formula; symmetry; system; method; remark; result; expt.
SiSn; R-3m; Al substituting for Sn, 12.5% Al; GGA-PBEsol; -; electronic density of states near the Fermi level (within about 0.4 eV) 0.233 states/eV per atom; -
Be (beryllium); P6_3/mmc; -; WC; -; electronic density of states near the Fermi level (within about 0.4 eV) 0.067 states/eV per atom; -
ScCu2N2I; P-6m2; (11-20) surface, 6.5 Å film; PET-MAD-S 1.6 (machine-learned potential); -; surface energy 0.57 J m⁻²; -
TaNbO5; Pm; neutral antisite Nb on the Ta sublattice (NbTa), supercell size: 28 atoms, reference: pure elements; r²SCAN; -; ΔEf 0.75 eV; -
Li2GeO3 (lithium metagermanate); Cmc2_1; (110) face, 9.5-Å-thick slab; HSE06@PBE; -; conduction band minimum below the vacuum level 2.09 eV; -
Pt3PdGe2Si2; Pm; Ga substitutional on Ge (GaGe) (site 2 of 2), dopant: Ga, 25%; SCAN; -; electronic density of states near the Fermi level (within about 0.4 eV) 0.227 states/eV per atom; -
ordered In0.5Ga0.5Se; R3m; free-standing 2D crystal, 4 monolayers; HSE06@PBE; -; calculated band-gap energy 1.20 eV; -
ZrSnS2Se2; Pm; free-standing 2D crystal, 2 monolayers; PBE+D3(BJ); -; "mean nearest-neighbor separation 2.581 Å; distance between the outermost atomic planes 9.138 Å; average interlayer spacing 6.015 Å"; -
CoP3; Im-3; Te substituting for P, 4.17% Te; GGA-PBE; doubtful; electronic density of states near the Fermi level (within about 0.4 eV) 0.169 states/eV per atom; -
ZrSn3S4Se4; P3m1; Cl substitutional on S (ClS) (site 1 of 4), 1 out of 12; BLYP; -; calculated occupied-unoccupied gap 0.000 eV; -
LiNbF6 (lithium hexafluoroniobate); R-3; Ta substitutional on Nb (TaNb), 1 out of 4; GGA-PBE; -; "calculated largest energy gap near the Fermi level 5.463 eV; calculated occupied-unoccupied gap 5.463 eV"; -
FeCo3PtNi3; P-4m2; Mn substitutional on Co (MnCo) (next to 4 Co, 4 Ni and 4 Pt), 1 out of 12; GGA-PBEsol; -; "unit-cell parameter a 3.583 Å; unit cell dimension c 6.977 Å; average nearest-neighbor distance at the 12-coordinate dopant site 2.559 Å; relative variation of the volume per atom 0.481 %"; -
ordered Zr0.5Ti0.5Cu; Cm; Ag substitutional on Cu (AgCu) (site 1 of 3), 1 out of 12; r²SCAN; -; electronic density of states near the Fermi level (within about 0.4 eV) 0.968 states/eV per atom; -
wurtzite cadmium(II) selenide; -; -; Stillinger-Weber (force field); -; "G_Hill 31.29 GPa; isotropic Young's modulus in the Voigt–Reuss–Hill (VRH) scheme 78.57 GPa; second-order elastic constant C11 97.10 GPa; second-order elastic constant C12 33.84 GPa; second-order elastic constant C13 29.65 GPa; second-order elastic constant C33 101.3 GPa"; shear modulus = 15.29 GPa (polycrystal, 295 K, from pulse-echo speeds of sound), Young's modulus = 42 GPa, C11 = 74.1 GPa, C12 = 45.2 GPa (hexagonal, point group 6mm, single crystal), C13 = 39.26 GPa (single crystal, 300 K), C33 = 83.55 GPa (hexagonal, single crystal, 298 K)
Ge3Si; P-4m2; -; GGA-PBEsol; -; "unit-cell parameter a 3.976 Å; unit cell dimension c 11.22 Å; ρ 4.604 g cm⁻³; mean nearest-neighbor separation 2.428 Å; shortest distance between non-H atoms 2.414 Å"; -
Ge2Si(001) slab; Cmcm; hydrogen-terminated film, 9.9 Å thick; GGA-PBE; -; E_vac − E_VBM 4.43 eV; -
GeSn2Si3N8; Pm; -; r²SCAN; -; formation energy from the elements -0.52 eV atom⁻¹; -
beta-zirconium monosilicide; -; -; GGA-PBE; -; cell volume per atom 17.7 Å³ per atom; volume = 17.49 Å³/atom (diffraction)
sederholmite (nickel monoselenide); -; In substitutional on Ni (InNi), 1 out of 16; PW91; -; electronic density of states near the Fermi level (within about 0.4 eV) 0.668 states/eV per atom; -
Na2PS3; C2/m; -; GGA-PBEsol; -; calculated band-gap energy 2.66 eV; -
NbWSi4(010) slab; P2_1/m; 6.9-Å-thick slab; PET-MAD-S 1.6 (machine-learned potential); -; surface energy 2.20 J m⁻²; -
Ta2ZnS4; P-3m1; -; r2SCAN+rVV10; -; cell volume per atom 17.3 Å³ per atom; -
Ga2AlP2As; I-4m2; (100) surface, 3.9 Å film; HSE06@PBE; -; calculated minimum direct band gap 2.584 eV; -
Na2Ge2Se5; Cmcm; -; GGA-PBEsol; -; "calculated largest energy gap near the Fermi level 1.562 eV; calculated occupied-unoccupied gap 1.562 eV"; -